Simulation summary

Co2Pt2CuAl in P4mm by optB86b-vdW → magnetic moment per atom 0.5 μB per atom
tetragonal TaRuCu₂ in I4/mmm by PET-MAD-S 1.6 (machine-learned potential) → softest optical mode frequency at q = 0 (negative if unstable) 132.6 1/cm
orthorhombic Fe₆In₅Pb in Immm by r²SCAN → D_calc 8.218 g/cm³, average distance from each atom to its closest neighbor 2.683 angstrom, a 5.330 angstrom, b-axis lattice constant 9.180 angstrom, lattice parameter c 9.221 angstrom, mean nearest-neighbour (NN) distance of indium for a coordination number of 6 2.741 angstrom
tetragonal B₂NAs in P4̄m2 by r²SCAN → softest optical mode frequency at q = 0 (negative if unstable) 325.7 1/cm
CaLaAuGa in F-43m by DFT-LDA → cell volume per atom 24 A^3/atom
cubic LaPd₄Zn in F4̄3m by optB88-vdW → cell volume per atom 19 A^3/atom
tetragonal GeSiC₂ in P4̄m2, pressurized to 2.5 GPa by PBEsol on HSE06 bands with spin–orbit coupling (remark: doubtful) → direction-averaged μe at 300 K 1473 cm²/Vs, basal-plane electron mobility at 300 K 1111 cm²/Vs, c-axis component of the electron mobility tensor at 300 K 2198 cm²/Vs, μh (300 K, directional average) 407.4 cm²/Vs, hole mobility in the ab plane at 300 K 409.9 cm²/Vs, μh along c at 300 K 402.5 cm²/Vs
tetragonal Ga₄Ge₂TeSe in I4̄ by MS-PBEl → cell volume per atom 26 A^3/atom
tetragonal Pt₃Zn in I4/mmm by DFT-LDA → cell volume per atom 14 A^3/atom [experimental value: Pt3Zn (Pm-3m): volume = 14.75 Å³/atom (diffraction)]
h-BN, +1.2% biaxial strain parallel to (0001) by r²SCAN+rVV10 → softest optical mode frequency at q = 0 (negative if unstable) 56.34 1/cm
Ag2SnF6 in P-31m by GGA-PBEsol (remark: doubtful) → static dielectric constant κ 7
cubic Be₄Se₃O in P4̄3m by SevenNet-0 (machine-learned potential) → elastic stiffness coefficient c11 123.0 GPa, elastic stiffness coefficient c12 50.38 GPa, elastic stiffness coefficient c44 -8.25 GPa
tetragonal NbN in I4₁md, -2.4% biaxial strain parallel to (001) by GGA-PBEsol → strain energy 33.46 meV/atom, mean biaxial stress (tension positive) -21.53 GPa
BaScCuS3 in Cmcm by TASK → computed band gap 1.5 eV [experimental value: optical gap = 2.06 eV (at an unstated temperature, by diffuse reflectance, on a powder)]
rhombohedral Pt₂NiCuAl₂ in R3m by r²SCAN+rVV10 → density of electronic states g(E) within roughly 0.2 eV on either side of the Fermi level 0.465 states/eV per atom
triclinic MgGa₂S₃Se in P1, lattice parameters set to CdGa₂S₃Se values by HSE → computed minimum direct energy gap 3.434 eV
Mg2La in Fd-3m by SevenNet-l3i5 (machine-learned potential) → cell volume per atom 28 A^3/atom [experimental value: volume = 28.49 Å³/atom (295 K, diffraction)]
hexagonal VWPt₆ in P6̄m2 by vdW-DF → density of electronic states g(E) within roughly 0.2 eV on either side of the Fermi level 0.683 states/eV per atom
trigonal Si₃C in P3m1, pressurized to 10 GPa by r²SCAN → a 3.298 angstrom, lattice parameter c 5.798 angstrom, D_calc 2.927 g/cm³, average distance from each atom to its closest neighbor 1.984 angstrom, shortest Si nearest-neighbour distance 1.882 angstrom, maximum first-shell bond length around silicon 2.294 angstrom
rhombohedral InSbGeTe₄ in R3m, +2% biaxial strain in (0001), no Poisson relaxation by HSEsol+SOC → computed minimum direct energy gap 0.538 eV
rhombohedral AuAlF₆ in R3̄, lattice parameters set to CuAlF₆ values by SOGGA11 (remark: doubtful: a missing or small moment may come from starting with too little spin, or none) → computed band gap 0.0 eV
tetragonal HfRhCuSi₂ in I4̄m2 by PET-OMat-S (machine-learned potential) → formation enthalpy -0.7 eV/atom
V4SiC2P in P-6m2 by PET-OMAD-S (machine-learned potential) → cell volume per atom 11 A^3/atom
IrNi4Zn5 in P4/mmm by HISS → computed band gap 0.0 eV
trigonal InAlSb₂ in P3m1, -2.25% biaxial strain in (0001), no Poisson relaxation by r²SCAN0 → computed band gap 2.0 eV
In4NAs3 in P3m1 by GFN1-xTB (tight binding) → cell volume per atom 25 A^3/atom
MgSc2Ir in P4/mmm, on the lattice of MgSc2Ni by r²SCAN → phonon-limited basal-plane resistivity at 300 K 31.57 micro-ohm cm, c-axis electron-phonon resistivity at 300 K 78.25 micro-ohm cm, e-ph coupling constant 0.497, electron mean free path λ (300 K) 4.968 nm
T′-La₂CuO₄, +3% biaxial strain in (110), no Poisson relaxation by OFR2 → density of electronic states g(E) within roughly 0.2 eV on either side of the Fermi level 0.118 states/eV per atom
monoclinic MgCu₂SiO₃Se in Cm by GGA-PBEsol → computed band gap 0.4 eV
hexagonal NaBeAs in P6₃/mmc, lattice parameters set to NaBeSb values by DD-r²SCANH → computed band gap 2.1 eV
tetragonal Zr₃Pt₄Sb₄ in I4̄2m by GGA-PBEsol → me* 0.35 mₑ
rock-salt NaBr in Fm-3m by GGA-PBEsol → directionally averaged hole effective mass (harmonic mean) 0.948 mₑ